When AlRu [P$\bar{6}$m2] is calculated with r2SCAN, the density of states within about 0.2 eV of the Fermi level is 0.457 states/eV per atom, the mean Fermi velocity is 7.095 10⁵ m/s, the Drude plasma energy (mean over directions) is 7.377 eV, the Drude plasma energy (in the basal plane) is 5.288 eV, the Drude plasma energy (along c) is 10.36 eV and the resistivity times mean free path, ρλ (mean over directions) is 8.057 10⁻¹⁶ Ω m². We ran PBE on ordered Sc$_{0.5}$In$_{0.5}$N [P$\bar{4}$m2] (uniaxial strain ε = -1.2% along [001]) and found that its energy relative to the unstrained cell is 0.482 meV/atom and its uniaxial stress, positive in tension is -0.819 GPa. When AgMo [P4/nmm] is calculated with PET-OMAD-S (machine-learned potential), the bulk modulus is 164 GPa. When LaCu2 [P6/mmm] is calculated with r2SCAN, the phonon-limited resistivity at 300 K is 19.4 μΩ cm. When α-B$_2$Mo [P6/mmm] is calculated with r2SCAN, the density of states within about 0.2 eV of the Fermi level is 0.475 states/eV per atom and the mean Fermi velocity is 6.690 10⁵ m/s. We ran PET-OMAD-S (machine-learned potential) on KNa3H4 [Pm-3m] and found that its bulk modulus is 19 GPa. When AlGaLi [P6$_3$/mmc] is calculated with PBEsol, the formation energy is -0.16 eV per atom. When Nb3In [Pm-3n] is calculated with r²SCAN+SOC, the theoretical band gap is 0.00 eV. As measured, it has a band gap of 0 eV (a metal, no gap). When TaSiC2 [P-4m2] is calculated with r2SCAN, the density is 7.837 g/cm³, the mean distance to the nearest neighbour is 1.969 Å, the lattice constant a is 3.222 Å, the lattice constant c is 4.757 Å and the mean distance from the Ta site to its 4 nearest neighbours is 2.076 Å. We ran PBEsol on KCaF3 [Pm-3m] and found that its volume is 17.1 Å³ per atom. When Heusler GeLiPd$_2$ (uniaxial strain ε = -2% along [001]) is calculated with PBEsol, the density of states within about 0.2 eV of the Fermi level is 0.457 states/eV per atom, the mean Fermi velocity is 6.900 10⁵ m/s, the Drude plasma energy (mean over directions) is 6.992 eV, the Drude plasma energy (in the basal plane) is 7.213 eV, the Drude plasma energy (along c) is 6.528 eV and the resistivity times mean free path, ρλ (mean over directions) is 7.888 10⁻¹⁶ Ω m². We ran HSE06@PBE on Hf$_2$N$_2$S [P$\bar{3}$m1] and found that its theoretical band gap is 1.86 eV. When ordered Zn$_{0.5}$Hg$_{0.5}$Se [P3m1] is calculated with PBEsol, the bulk modulus is 56 GPa. When B$_3$InP$_4$ [P$\bar{4}$3m] is calculated with BLYP (remark: doubtful: the gap is so narrow that the bands may be inverted), the electron effective mass is 0.29 electron masses. When antifluorite K$_2$Te (-2% (001) biaxial strain) is calculated with HSE06, the theoretical smallest direct gap is 3.031 eV. We ran PBEsol on β-PbO2 [P42/mnm] and found that its volume is 14.2 Å³ per atom. In experiments on it, the volume is 13.87 Å³/atom (diffraction).